Computed values

With r2SCAN+rVV10, we obtain for MgIrRuMnC (Pmmm) (remark: not the ground state) a net spin moment of 0.8 μB per atom.
With DFT-PBEsol, we obtain for Heusler TaCo2Al (+2% (110) biaxial strain, out-of-plane dimension fixed) a net spin moment of 0.5 μB per atom. In experiments on unstrained TaCo2Al (Fm-3m), the saturation moment per atom is 0.375 μB.